DFT results

Compound; Symmetry; Case; Method; V/N [Å³/atom]; measured
LuN; F-43m; -; MS2; 16.4; LuN (Fm-3m): volume 13.53 Å³/atom (diffraction)
tetragonal BeMg3P2O; P4/mmm; -; TPSS; 17.3; -
rhombohedral In5N2As3; R3m; external pressure of 3 GPa; PET-OMat-S (machine-learned potential); 22.7; -
Li3Zr3Pd2PtGa3; Imm2; -; DFT (PBEsol); 15.4; -
orthorhombic GaAlZn2Y; F222; -; DFT (PBEsol); 17.6; -
monoclinic Hg3SSeTe; Cm; -; mBEEF; 30.1; -
BaMg2S3; Immm; -; r2SCAN meta-GGA; 23.1; -
tetragonal PtLaGe2Si; I4mm; -; SevenNet-l3i5 (machine-learned potential); 19.9; -
orthorhombic Be4S3O; Amm2; -; MACE-MPA-0 (machine-learned potential); 12.9; -
cubic AuPt; Pm-3m; -; PET-OMat-S (machine-learned potential); 16.9; -
monoclinic SnInAg10; C2/m; under biaxial strain of +1.5% in the (001) plane; HSE06 hybrid DFT; 18.6; -
monoclinic Zn3Mg2Se3TeS; Cm; -; DFT (PBEsol); 24.2; -
orthorhombic TaCs3S2Se2; Fmm2; under biaxial strain of -2% in the (001) plane; DFT (PBEsol); 36.5; -
TiVC; I41md; -; HSE06 hybrid DFT; 11.7; -
trigonal PbSn3Cs4Sb4; P3m1; under biaxial strain of -2.4% in the (10-10) plane; SevenNet-0 (machine-learned potential); 42.2; -
tetragonal aluminum antimonide; P42/mnm; uniaxially strained by -0.5% along [110]; PET-MAD-S 1.6+D3(BJ) (machine-learned potential); 30.4; unstrained AlSb (F-43m): volume 28.86 Å³/atom (diffraction)
tetragonal Ru2CaGeAs; I4mm; under biaxial strain of -0.5% in the (100) plane; HSE06 hybrid DFT; 17.7; -
tetragonal Al2ZnNiBa; I4mm; -; HISS; 21.7; -
trigonal Au2Pt; P-3m1; -; r2SCAN meta-GGA; 16.7; -
monoclinic ZnN6; P21/c; uniaxially strained by +1.5% along [010]; r²SCAN+D3(BJ)-ATM; 13.6; -
cubic PbSr3S4; Pm-3m; -; DFT (PBEsol); 26.4; -
hexagonal BiAu2Ni3; P-6m2; -; DFT (PBEsol); 16.5; -
tetragonal AuZrGe2; P4/mmm; -; HSE06 hybrid DFT; 17.8; -
rhombohedral YRbO2; R-3m; -; DFT-LDA; 16.1; -